DFT results

Calculations on the m-Li₂ZrO₃ (010) surface (13.6 Å film) with HSE06@PBE yield a theoretical band gap of 4.84 eV. When bulk Li2ZrO3 (C2/c) is measured, the smallest direct gap is 5.5 eV (powder, UV-vis diffuse reflectance). With revPBE, we obtain for SnGeO₄ (P2₁/c, #14) a theoretical smallest direct gap of 0.183 eV. Calculations on a 2D form of r-BN (1 layer) with LDA yield a cleavage energy of 0.16 J/m². Calculations on the Ga₃N₂As (100) surface (Imm2, #44) (6.9 Å film) with PBEsol yield an ionization energy of 5.28 eV. Calculations on a 2D form of ZrSSe with HSE06@PBE yield an ionization energy of 6.37 eV. Calculations on BaMgSi (P4/nmm) with WC (remark: doubtful: it includes the strain energy of another functional's geometry) yield a formation energy of -0.43 eV per atom. With LDA, we obtain for a 2D form of Sn₂SSe₃ (Cm, #8) (2 layers) a theoretical band gap of 0.67 eV. Calculations on a (111)-oriented slab of YIn₃ (about 10 Å thick, with Mg for the outermost In) with PBEsol (remark: doubtful) yield a density of states within about 0.2 eV of the Fermi level of 0.785 states/eV per atom. With PBE, we obtain for the (11-20) surface of CuPt-ordered Ga2AsSb (R3m) (4.2 Å film) an electron affinity of 3.53 eV. Calculations on Si-I with r2SCAN yield a shear modulus (Hill average) of 69.38 GPa, a Young's modulus (Hill average) of 168.2 GPa, an elastic constant C11 of 168.7 GPa, an elastic constant C12 of 61.79 GPa, an elastic constant C44 of 82.58 GPa and a Poisson's ratio (Hill average) of 0.212. When it is measured, the shear modulus is 66.2 GPa, the Young's modulus is 169 GPa (diamond, 298 K, in the (111) plane), the C11 is 165.78 GPa (single crystal, 298 K), the C12 is 64 GPa (cubic, single crystal, 298 K), the C44 is 80 GPa (single crystal, 300 K) and the Poisson's ratio is 0.27 (298 K). Calculations on Cd₄Se₂STe (Pmm2, #25) with PBE yield a transverse speed of sound in a polycrystal of 1.688 km/s and an elastic Debye temperature of 181.2 K. Calculations on the orthorhombic PtSi (010) surface (9.1 Å film) with PBE yield a surface energy of 1.41 J/m². Calculations on a neutral H interstitial in PtTe2 (P-3m1) (27-atom cell) with r2SCAN yield a largest shift of a host atom of 0.536 Å. With AM05, we obtain for a Ti substitutional on Nb in C15 NbCr₂ (Fd3̄m, #227) (1 in 8) a density of states within about 0.4 eV of the Fermi level of 0.966 states/eV per atom. With PBE, we obtain for a (001) film of AlCu (about 13 Å thick (on the ordered crystal's own axes), with Au for the outermost Cu) a density of states within about 0.2 eV of the Fermi level of 0.304 states/eV per atom. Calculations on W3GeSi5 (Cm) with PET-MAD-S 1.6 (machine-learned potential) yield a formation energy of -0.22 eV per atom.